{"compound": "alpha-quartz SiO2", "method": "PBE", "volume per atom [Å3/atom]": 13.4, "experimental value": "volume 12.58 Å³/atom (diffraction)"}
{"compound": "Zr2NbCN2", "space_group": "Pm", "method": "MACE-MPA-0 (machine-learned potential)", "bulk modulus B [GPa]": 230}
{"compound": "CdMgTe2", "space_group": "P-4m2", "method": "r2SCAN+D3(BJ)", "volume per atom [Å3/atom]": 33.7}
{"compound": "Cu3PS4", "space_group": "Pmn21", "method": "PBEsol", "ρ_calc [g/cc]": 4.298, "average nearest-neighbor distance [Å]": 2.156, "lattice constant a [Å]": 7.185, "lattice parameter b [Å]": 6.260, "c [Å]": 6.011, "average of the 4 shortest interatomic distances from the Cu site [Å]": 2.268, "experimental value": "a = 7.289, b = 6.334, c = 6.083 Å (single crystal, 296 K, single-crystal XRD, on the paper's own axes)"}
{"compound": "BN", "space_group": "Fmm2", "system": "at 3 GPa", "method": "GFN1-xTB (tight binding)", "calculated bandgap [eV]": 3.55, "experimental value": "BN (h-BN, P63/mmc) at ambient pressure: band gap 6.1 eV"}
{"compound": "AlTaO4", "space_group": "Cmmm", "system": "+2% biaxial strain in the (100) plane", "method": "PBE", "maximum distance from Al to its first-shell neighbors [Å]": 2.040, "relative change in the (100) interplanar spacing [%]": -0.352}
{"compound": "α-Si3N4", "system": "+1.5% uniaxial strain along [1-100]", "method": "MACE-MPA-0+D3(BJ) (machine-learned potential)", "volume per atom [Å3/atom]": 10.5, "experimental value": "unstrained Si3N4 (P31c): volume 10.49 Å³/atom (diffraction)"}
{"compound": "Ti2TaHf3N6", "space_group": "C2/m", "system": "-4.5% biaxial strain in the (001) plane", "method": "r2SCAN", "DOS within ~0.4 eV of EF [states/eV per atom]": 0.356, "avg. in-plane stress (+ = tension) [GPa]": -31.02}
{"compound": "Ga5AlN6", "space_group": "P3m1", "system": "+1.6% biaxial strain in the (0001) plane", "method": "PET-OMAD-S (machine-learned potential)", "volume per atom [Å3/atom]": 11.5}
{"compound": "ZrO2", "space_group": "P42/nmc", "system": "at 2 GPa", "method": "PBE", "remark": "without LO-TO splitting", "top zone-centre optical mode [1/cm]": 629, "experimental value": "ZrO2 (tetragonal, P42/nmc) at ambient pressure: highest zone-centre phonon 648 cm⁻¹ (powder, Raman spectroscopy)"}
{"compound": "MoTi", "space_group": "Pm-3m", "method": "PET-MAD-S 1.6 (machine-learned potential)", "volume per atom [Å3/atom]": 15.8}
{"compound": "InAgSe2", "space_group": "R3m", "method": "LDA", "DOS within ~0.2 eV of EF [states/eV per atom]": 0.179, "Fermi velocity averaged over the Fermi surface [10⁵ m/s]": 2.920, "energy relative to the I-42d phase [meV atom⁻¹]": 69.40}
{"compound": "SnMgO2", "space_group": "P4mm", "method": "PBE+D3", "calculated bandgap [eV]": 1.51}
{"compound": "GeSiN2O", "space_group": "Cc", "system": "+3% biaxial strain in the (001) plane, other dimensions held", "method": "PBE", "remark": "doubtful", "energy relative to the unstrained structure [meV atom⁻¹]": 19.49}
{"compound": "Pd2CaP2", "space_group": "I4/mmm", "system": "+3% biaxial strain in the (001) plane, other dimensions held", "method": "PBE", "DOS within ~0.2 eV of EF [states/eV per atom]": 0.367}
{"compound": "NaPt3Al", "space_group": "P6/mmm", "method": "PBEsol", "DOS within ~0.2 eV of EF [states/eV per atom]": 0.343}
{"compound": "OsNi2Si", "space_group": "Fm-3m", "method": "PBEsol", "remark": "doubtful: the cell is unstable against strain in DFT", "stiffness matrix element C11 [GPa]": 163.5, "stiffness matrix element C12 [GPa]": 319.9, "stiffness matrix element C44 [GPa]": 22.62}
{"compound": "CoFe4Mn3", "space_group": "C2/m", "method": "MEAM (force field)", "volume per atom [Å3/atom]": 11.8}
{"compound": "Al2Co", "space_group": "P-3m1", "method": "SevenNet-0 (machine-learned potential)", "volume per atom [Å3/atom]": 13.7}
{"compound": "Ti3HfO8", "space_group": "P2", "system": "+1% biaxial strain in the (001) plane", "method": "r2SCAN", "calculated min. direct gap [eV]": 3.153}
{"compound": "AlCr2As", "space_group": "P21", "method": "PBE", "DOS within ~0.2 eV of EF [states/eV per atom]": 0.864, "degree of spin polarisation around EF [%]": 15.57, "maximum site-projected spin moment [μ_B]": 1.230}
{"compound": "NiPtCo6Fe6", "space_group": "P4mm", "method": "PET-OMat-S (machine-learned potential)", "Hill-averaged shear modulus GH [GPa]": 62.57, "VRH-averaged elastic modulus E [GPa]": 167.6, "stiffness matrix element C11 [GPa]": 209.9, "stiffness matrix element C12 [GPa]": 152.1, "stiffness matrix element C13 [GPa]": 159.6, "stiffness matrix element C33 [GPa]": 198.5}
{"compound": "Zn2MgO3", "space_group": "P63mc", "system": "+2.4% uniaxial strain along [1-100]", "method": "PBEsol", "calculated min. direct gap [eV]": 1.242, "experimental value": "Zn2MgO3 (alloy, P63mc): band gap 3.99 eV (film, optical transmission)"}
{"compound": "hcp Cu", "space_group": "P63/mmc", "method": "PBEsol", "lowest zone-centre optic mode frequency (negative when imaginary) [1/cm]": 112.0}
{"compound": "MnP-type PdSi", "system": "+1.5% biaxial strain in the (001) plane", "method": "PBE", "maximum distance from Si to its first-shell neighbors [Å]": 2.833, "relative change in the (001) interplanar spacing [%]": -1.597}
{"compound": "GaIn3S4", "space_group": "Pm", "method": "PBE+D3(BJ)", "ΔEf [eV atom⁻¹]": -0.61}
{"compound": "zinc-blende SiSn", "method": "GFN1-xTB (tight binding)", "volume per atom [Å3/atom]": 27.4}
{"compound": "IrRu", "space_group": "R-3m", "method": "WC", "DOS within ~0.2 eV of EF [states/eV per atom]": 0.888, "Fermi velocity averaged over the Fermi surface [10⁵ m/s]": 7.202}
{"compound": "Pt2Co2SiGe", "space_group": "P-6m2", "system": "at 4 GPa", "method": "MACE-MPA-0 (machine-learned potential)", "volume per atom [Å3/atom]": 12.9}
{"compound": "iridarsenite (IrAs2)", "method": "revTPSS", "remark": "doubtful: it includes the strain energy of another functional's geometry", "ΔEf [eV atom⁻¹]": -0.45}
{"compound": "InGaAsP", "space_group": "Pm", "method": "PBE", "volume per atom [Å3/atom]": 25.0}
{"compound": "IrSr2O4", "space_group": "I4/mmm", "method": "PBEsol", "remark": "doubtful: it includes the strain energy of another functional's geometry", "ΔEf [eV atom⁻¹]": -2.01}